Al2SeSBrCl in Pm, periodic 1/1 multilayer
functional: HSE06+D3
average volume per atom: 26.1 Å3/atom

NiMnZr8 in C2/m, periodic 1/1 multilayer
functional: r²SCAN
average volume per atom: 20.4 Å3/atom

InAu in P6_3/mmc
functional: r²SCAN
average volume per atom: 22.3 Å3/atom

Mn2Fe4SnSi in P4/mmm, 1 + 1 superlattice
functional: WC
average volume per atom: 11.7 Å3/atom

Ti6GeSb in Amm2, 1 + 1 superlattice
functional: r²SCAN
average volume per atom: 16.8 Å3/atom

NbSe2 in P6_3mc
functional: r²SCAN+D3(BJ)
average volume per atom: 22.1 Å3/atom
experiment: NbSe2 (P-6m2): volume = 22.24 Å³/atom (diffraction)

L12 Rh3Ti
functional: r²SCAN
average volume per atom: 14.0 Å3/atom
experiment: volume = 13.96 Å³/atom (diffraction)

Pt2Ag3Ti3 in R-3m, periodic 2/2 multilayer
functional: PBEsol
average volume per atom: 15.9 Å3/atom

2H-TaS2
functional: rVV10
average volume per atom: 19.8 Å3/atom
experiment: volume = 19.18 Å³/atom (diffraction)

Cd3Tl3Zr in R3m, periodic 2/2 multilayer
functional: r²SCAN
average volume per atom: 25.5 Å3/atom

NbGaSr2O6 in Fm-3m
functional: HSE06
average volume per atom: 12.3 Å3/atom

CeSeBr in P4/nmm
functional: r²SCAN
average volume per atom: 26.9 Å3/atom

GaScN2 in Pmc2_1
functional: MACE-MPA-0 (machine-learned potential)
average volume per atom: 13.1 Å3/atom

Pt3TaMg2 in P4/mmm
functional: PBEsol
average volume per atom: 15.6 Å3/atom

MoTe2F in R-3m
functional: PBEsol
average volume per atom: 22.1 Å3/atom

CuCr3 in Pm-3n
functional: PBEsol
average volume per atom: 11.2 Å3/atom

Y2CSe in R3m
functional: r²SCAN
average volume per atom: 20.3 Å3/atom

RhTa6Sb in P-4m2, periodic 2/2 multilayer
functional: PBEsol
average volume per atom: 17.4 Å3/atom

Sn2Au5Cu5 in P2_1, periodic 2/2 multilayer
functional: HSE06
average volume per atom: 16.1 Å3/atom

Pt2Ir2W in P4/m, periodic 1/1 multilayer
functional: PET-OMat-S (machine-learned potential)
average volume per atom: 15.1 Å3/atom

Al4FeCo in P4/mmm
functional: HSE06
remark: doubtful
average volume per atom: 12.6 Å3/atom

AuAgTi6 in Pm-3, periodic 1/1 multilayer
functional: PET-OMAD-S (machine-learned potential)
average volume per atom: 16.1 Å3/atom

BiLu2O2 in I4/mmm
functional: MACE-MPA-0 (machine-learned potential)
average volume per atom: 19.0 Å3/atom

LuScH2Br4 in P-6m2, 1 + 1 superlattice
functional: PET-OMAD-S+D3(BJ) (machine-learned potential)
average volume per atom: 18.5 Å3/atom

ScN in P42/mnm
functional: PET-OMat-S (machine-learned potential)
average volume per atom: 15.0 Å3/atom
experiment: ScN (Fm-3m): volume = 10.94 Å³/atom (diffraction)

CuCaBaLiO4 in Pmm2, periodic 2/2 multilayer
functional: HSE06
average volume per atom: 13.4 Å3/atom

SrZnPF in P4/nmm
functional: PBEsol
average volume per atom: 17.7 Å3/atom
experiment: volume = 18.31 Å³/atom (diffraction)

TiRhCu4 in F-43m
functional: HSE06
average volume per atom: 12.7 Å3/atom

InAlRh2 in R-3m, periodic 4/4 multilayer
functional: MACE-MPA-0 (machine-learned potential)
average volume per atom: 15.3 Å3/atom

GaInCd2Ag2 in Pm
functional: MACE-MPA-0 (machine-learned potential)
average volume per atom: 20.6 Å3/atom

ZnSiPSb in Cc
functional: r²SCAN
average volume per atom: 22.8 Å3/atom

TiMgO3 in Cmcm
functional: rigid-ion Morse (force field)
average volume per atom: 10.1 Å3/atom
experiment: TiMgO3 (R-3): volume = 10.26 Å³/atom (diffraction)